## (11-20)-oriented ZnInPS surface (space group R3m, rhombohedral), 12.0 Å film
r2SCAN results
calculated band gap E_g: 1.90 eV

## (101)-oriented Y4Sc3 surface (space group I4/mmm, tetragonal), 13.6 Å film
HSE06 results
calculated band gap E_g: 0.00 eV

## (100)-oriented Y3GeTe2 surface (space group Immm, orthorhombic), 4.2 Å film
HSE06 results
calculated band gap E_g: 0.00 eV

## RuIr4 (space group I4/m), (100) surface, 15.1 Å film
LDA (VWN) results
calculated band gap E_g: 0.00 eV

## (001)-oriented Y2Zr2N3 surface (space group C2/m, monoclinic), 5.5 Å film
HSE06 results
calculated band gap E_g: 0.00 eV

## Rb2InBiBr5Cl (space group P1, triclinic)
HSE06 results
calculated band gap E_g: 2.37 eV

## (010)-oriented NiSi surface (space group Pmmn, orthorhombic), 9.8 Å film
PBEsol results
calculated band gap E_g: 0.00 eV
lab value: bulk NiSi (Pnma): band gap = 0 eV (a metal, no gap)

## Pd4Au3Sn (space group I4/mmm)
HSE06 results
calculated band gap E_g: 0.00 eV

## (10-11)-oriented alpha2-Ti3Al surface, 6.7 Å film
r2SCAN+D3(BJ)-ATM results
calculated band gap E_g: 0.00 eV
lab value: bulk Ti3Al (P63/mmc): band gap = 0 eV (metallic, no gap)

## (100)-oriented YOs2Si2 surface (space group I4/mmm, tetragonal), 6.2 Å film
HSE06 results
calculated band gap E_g: 0.00 eV

## Na6AsBi (space group P-6m2)
HSE06 results
calculated band gap E_g: 0.27 eV

## Mg3Ni2In2 (space group R-3m)
HSE06 results
calculated band gap E_g: 0.00 eV